Calculated properties

Formula	Symmetry	Case	lab value	Theory	Calculated min. direct gap [eV]
Al2AsBi	I-42d	on the lattice of Ga2AsBi	-	HLE17	0.808
orthorhombic ordered Al0.5In0.5P	Pmn2_1	-	Al0.5In0.5P (zincblende random alloy, F-43m): smallest direct gap = 2.6 eV (film, low-temperature optical absorption)	GW (G₀W₀@PBEsol)	2.203
monoclinic Y5LaN6	C2/m	-	-	HSE	1.296
monoclinic PbGeSTe	Cm	-	-	GGA-PBEsol	0.430
Ag2In2TeS3	C2	-	-	HSE12s	1.395
monoclinic Sc4InYN6	C2/m	-	-	GGA-PBEsol	1.446
trigonal CdHg3Zn2Se6	P3m1	-	-	r²SCANh	0.627
tetragonal Rb2Mg2AsBi	P4mm	-	-	MN15	1.961
Rb2GeF2Cl4	C2/m	-	-	AM05	2.813
tetragonal Cs2Na2OIBr	I4mm	-	-	evGW0@PBEsol	3.204
orthorhombic Li2HgSiSe2Te2	Fmm2	applied [010]–[100] shear of +2.4%	-	DSH+SOC	1.617
Mg2SnO4	P-3m1	-	-	GGA-PBEsol	2.057
rhombohedral strontium hexafluoroplumbate(IV)	R-3	applied [1-100]–[11-20] shear of +6.75%	-	WC	3.890
reidite (ZrSiO4)	I41/a	-	-	GGA-PBEsol	4.320
orthorhombic BaSr2CaO4	Cmmm	(001) biaxial strain, ε∥ = -2.4%, ε⊥ = 0	-	HSE	4.223
tetragonal AlB2N2P	I-4m2	under 5 GPa pressure	-	vdW-DF3-opt1	1.246